{"formula": "lonsdaleite (carbon)", "sg": "P6₃/mmc", "xc": "DFT-PBE", "lowest optical-branch frequency at the BZ center (negative for an imaginary mode) [cm-1]": 526.2}
{"formula": "monoclinic TiAl₂Ba₃O₈", "sg": "Cm", "xc": "DFT-HSE06", "calculated minimum direct band gap [eV]": 3.922}
{"formula": "La2FeAlO6", "sg": "P4/mmm", "xc": "DFT-PBE", "N(E) within ~0.2 eV of E_F [states/eV per atom]": 0.257, "spin polarization P close to the Fermi level [%]": -57.95}
{"formula": "WMoBi2Cl2", "sg": "P-6m2", "xc": "RPBE", "net magnetic moment μ [μ_B/atom]": 0.21}
{"formula": "hcp nickel", "xc": "PW91", "remark": "doubtful", "mean Fermi speed [10⁵ m/s]": 1.932}
{"formula": "hexagonal SnO₂ (stannic oxide)", "sg": "P6₃mc", "xc": "PBE+D3(BJ)", "volume [Å³/atom]": 13.3, "experiment": "SnO2 (P42/mnm): volume = 11.91 Å³/atom (diffraction)"}
{"formula": "Nb₂VTaS₈", "case": "2D sheet", "xc": "DFT-PBE", "N(E) within ~0.2 eV of E_F [states/eV per atom]": 0.561, "maximum local spin moment [μ_B]": 1.215}
{"formula": "monoclinic NiCoSiS₄", "sg": "Cm", "xc": "DFT-PBE", "remark": "doubtful: it includes the strain energy of another functional's geometry", "E_form [eV per atom]": -0.42}
{"formula": "cubic hafnium dioxide", "xc": "PBE+D3(BJ)", "volume [Å³/atom]": 10.9, "experiment": "volume = 11.15 Å³/atom (diffraction)"}
{"formula": "rhombohedral ordered Ge₀.₂₅Si₀.₇₅", "sg": "R3m", "case": "+2% biaxial strain parallel to (0001), zero out-of-plane strain", "xc": "DFT (LDA)", "calculated minimum direct band gap [eV]": 0.833}
{"formula": "HfSnO4", "sg": "R-3m", "case": "at 5 GPa", "xc": "HSE06@PBE", "calculated energy gap [eV]": 4.04}
{"formula": "tetragonal GaMn₃", "case": "+1% [100] uniaxial strain", "xc": "DFT-PBEsol", "N(E) within ~0.2 eV of E_F [states/eV per atom]": 0.865, "mean Fermi speed [10⁵ m/s]": 2.800, "spin polarization P close to the Fermi level [%]": -48.80, "maximum local spin moment [μ_B]": 2.493, "E_strain [meV/atom]": 0.162, "tension-positive uniaxial stress [GPa]": 0.487, "experiment": "unstrained GaMn3 (D0_22, I4/mmm): ordered moment = 3.29 μB (for Mn, 2b site, total magnitude, tilted 21 deg from c-axis, neutron diffraction)"}
{"formula": "double perovskite MoCoBa₂O₆", "xc": "DFT-HSE06", "net magnetic moment μ [μ_B/atom]": 0.30}
{"formula": "ordered W₀.₅Mo₀.₅Se₂", "case": "2D sheet", "xc": "PW91", "electron affinity [eV]": 3.79}
{"formula": "wurtzite zinc(II) selenide", "case": "+2% equibiaxial strain in (0001)", "xc": "HSE06@PBE", "calculated minimum direct band gap [eV]": 2.021, "experiment": "unstrained ZnSe (wurtzite, P63mc): band gap = 2.8 eV"}
{"formula": "InBiTe₃", "case": "2D sheet", "xc": "SCAN", "calculated minimum direct band gap [eV]": 1.132}
{"formula": "rhombohedral MnS (manganese monosulfide)", "sg": "R3̄m", "xc": "DFT-r2SCAN", "maximum local spin moment [μ_B]": 4.272, "experiment": "MnS (α, Fm-3m): ordered moment = 5 μB (for Mn, low temperature, neutron diffraction)"}
{"formula": "monoclinic IrRuNa₄O₆", "sg": "C2", "case": "+1.5% [100] uniaxial strain", "xc": "LAK", "net magnetic moment μ [μ_B/atom]": 0.25}
{"formula": "Pd3PtGe2Ga2", "sg": "Pm", "case": "on the lattice of Pd3PtGe2Si2", "xc": "DFT-r2SCAN", "DOS at E_F [states/eV per atom]": 0.283}
{"formula": "monoclinic VTa₃N₄O₄", "sg": "Cm", "case": "-1.5% [010] uniaxial strain", "xc": "DFT-r2SCAN", "lattice parameter a [Å]": 12.92, "b [Å]": 3.798, "length of lattice vector c [Å]": 6.615, "density [g cm⁻³]": 7.649, "average nearest-neighbor distance [Å]": 1.887, "minimum first-shell coordination distance d_min of Ta [Å]": 1.870}
{"formula": "SiO2", "sg": "P6222", "case": "-0.75% uniaxial strain along [1-100]", "xc": "BKS (force field)", "E_strain [meV/atom]": 0.325, "tension-positive uniaxial stress [GPa]": -0.993}
{"formula": "orthorhombic Ni₈CoFe₃", "sg": "Pmmm", "case": "-2.25% equibiaxial strain in (100)", "xc": "DFT-PBEsol", "longest Fe–neighbour distance in the first coordination sphere [Å]": 2.473, "strain component in the direction normal to (100) [%]": 2.527}
{"formula": "ordered AlSe₀.₅S₀.₅", "case": "2D sheet, biaxial in-plane strain ε = +3%", "xc": "DFT-PBEsol", "E_strain [meV/atom]": 15.14, "average in-plane stress σ_2D (+ tensile, − compressive) [N/m]": 2.689}
{"formula": "rhombohedral Ga₂O₃ (gallia)", "sg": "R3m", "case": "constrained to the Al₂O₃ lattice", "xc": "SevenNet-0 (machine-learned potential)", "remark": "without LO-TO splitting", "highest-frequency Γ mode without LO–TO splitting [cm-1]": 816, "experiment": "unstrained Ga2O3 (β, C2/m): highest zone-centre phonon = 772 cm⁻¹ (298 K, Ag(10), highest Raman-active mode)"}
{"formula": "AgVS2O8", "sg": "C2/m", "xc": "PBE+U", "lattice parameter a [Å]": 8.410, "b [Å]": 5.243, "length of lattice vector c [Å]": 7.749, "cell angle beta (conventional cell) [degrees]": 95.70}
{"formula": "rhombohedral Sn₅C₃", "sg": "R3m", "case": "external pressure of 2 GPa", "xc": "DFT-PBE", "N(E) within ~0.2 eV of E_F [states/eV per atom]": 0.341}
{"formula": "hexagonal Sn₂Hf", "sg": "P6₂22", "case": "-1.2% equibiaxial strain in (0001)", "xc": "DFT-PBE", "volume [Å³/atom]": 22.7}
{"formula": "Hf2Zr2CN2", "sg": "R3m", "xc": "DFT-PBEsol", "volume [Å³/atom]": 13.5}
{"formula": "rhombohedral NbCrCN", "sg": "R3m", "xc": "PET-OMat-S (machine-learned potential)", "lowest optical-branch frequency at the BZ center (negative for an imaginary mode) [cm-1]": 165.3}
{"formula": "columbite titania", "xc": "optB88-vdW", "volume [Å³/atom]": 10.4, "experiment": "TiO2 (P42/mnm): volume = 10.40 Å³/atom (diffraction)"}
{"formula": "tetragonal AgInO", "sg": "P4₂22", "xc": "DFT-r2SCAN", "density [g cm⁻³]": 6.485, "average nearest-neighbor distance [Å]": 2.127, "lattice parameter a [Å]": 7.077, "length of lattice vector c [Å]": 4.882, "avg. NN distance at the Ag site (2 neighbors) [Å]": 2.063}
{"formula": "Cu3Au-type Ni₃Pt", "xc": "PW91", "N(E) within ~0.2 eV of E_F [states/eV per atom]": 1.616, "mean Fermi speed [10⁵ m/s]": 2.559, "spin polarization P close to the Fermi level [%]": -59.45, "maximum local spin moment [μ_B]": 0.672}